Simulation summary

Crystal  Space group  Functional  Remark  Formation energy per atom [eV per atom]  measured
ordered Mg2Zn0.5Hg1.5La  Amm2  optB86b-vdW  doubtful: it includes the strain energy of another functional's geometry  -0.36  -
CrCu3Te4  P-43m  GGA-PBEsol  -  -0.04  -
Na2ZrO3  C2/c  GGA-PBEsol  -  -2.54  formation enthalpy = -1686 kJ/mol (powder, 298.15 K, hydrofluoric-acid solution calorimetry)
AlB4N5  I-4m2  TPSS  -  -1.07  -